ZnIn2 in Fm-3m, on the lattice of AuIn2 by GGA-PBEsol => DOS near EF (about ±0.2 eV) 0.353 states/eV per atom, free-carrier plasma energy averaged over all directions 8.474 eV, orientationally averaged ρλ figure of merit 9.160 10⁻¹⁶ Ω m²
zincblende cadmium telluride in #216 by GGA-PBE => volume 36 Å³ per atom [measured: volume = 34.01 Å³/atom (diffraction)]
Ca2As in #139 by GGA-PBEsol => volume 26 Å³ per atom
Rh3AgSc4 in #229 by PET-OMAD-S (machine-learned potential) => polycrystalline shear wave velocity 2.331 km/s, elastic-constant Debye temperature TD 304.9 K
antifluorite lithium selenide, at 6 GPa by r2SCAN+D4 => electron effective mass 0.35 mₑ
BN in P63/mmc by GFN1-xTB (tight binding) => volume 6 Å³ per atom [measured: BN (F-43m): volume = 5.91 Å³/atom (diffraction)]
Al3PAs2 in #156, +2% biaxial strain in the (10-10) plane by GW (G0W0 from PBE) => calculated min. direct gap 2.508 eV
platinum in #225, +3% biaxial strain in the (001) plane, other dimensions held by GFN1-xTB (tight binding) => strain-induced change in total energy 37.52 meV/atom, avg. in-plane stress (+ = tension) 9.881 GPa
Ti2CS in P63/mmc, at 10 GPa by PET-OMat-S (machine-learned potential) => volume 12 Å³ per atom [measured: Ti2CS (P63/mmc) at ambient pressure: volume = 12.49 Å³/atom (diffraction)]
potassium iodide in #225 by GW (G0W0 from PBEsol) => calculated band-gap energy 6.1 eV [measured: band gap = 6.0 eV (rocksalt)]
CsCl-type YTl in Pm-3m by GGA-PBEsol => elastic constant C44 37.78 GPa, Poisson's ratio (Hill) 0.355
AlMoWTi in #216 by SevenNet-l3i5 (machine-learned potential) (remark: without LO-TO splitting) => highest phonon wavenumber at q = 0 (without LO–TO splitting) 315 cm⁻¹